DFT results

Compound  Symmetry  System  observed  Functional  Remark  Highest phonon wavenumber at q = 0 (without LO–TO splitting) [1/cm]
hexagonal niobium diboride  -  +1% strain along the [0001] axis, no transverse cell relaxation  -  MACE-MPA-0 (machine-learned potential)  without LO-TO splitting  757
SiC  P3m1  -2% uniaxial strain along [1-100]  unstrained SiC (3-layer polytype, F-43m): highest zone-centre phonon = 795 cm⁻¹ (Raman)  PBEsol  without LO-TO splitting  927
carobbiite (potassium fluoride)  -  ε_biax = +3% in the (001) plane  unstrained KF (Fm-3m): highest zone-centre phonon = 185.8 cm⁻¹  PBEsol  without LO-TO splitting  204
breithauptite (NiSb)  P63/mmc  at 10 GPa  -  PET-OMat-S (machine-learned potential)  without LO-TO splitting  303
cadmium telluride  -  ε_biax = +0.5% in the (001) plane  unstrained CdTe (F-43m): highest zone-centre phonon = 141 cm⁻¹ (Raman scattering)  PBEsol  without LO-TO splitting  141
cubic lanthanum dihydride  -  ε_biax = +2% in the (001) plane  -  PBEsol  without LO-TO splitting  948
D022 titanium trialuminide  -  +0.8% axial strain in the [001] direction  -  PET-MAD-S 1.6 (machine-learned potential)  without LO-TO splitting  346
gamma-MoC  P-6m2  -  -  PET-OMAD-S (machine-learned potential)  without LO-TO splitting  589
hawleyite (cadmium sulfide)  -  -  CdS (F-43m): highest zone-centre phonon = 246 cm⁻¹ (film, 4.1 nm, 100 K, in situ resonant Raman)  PBEsol  without LO-TO splitting  235
NiCuAl2  P4/mmm, tetragonal  -  -  r2SCAN  without LO-TO splitting  362
bromellite (beryllium oxide)  -  at p = 6 GPa  BeO (bromellite, P63mc) at ambient pressure: highest zone-centre phonon = 1097 cm⁻¹ (Raman)  PET-OMAD-S (machine-learned potential)  without LO-TO splitting  883
ScLiS2  P3m1  -  -  PBEsol  without LO-TO splitting  411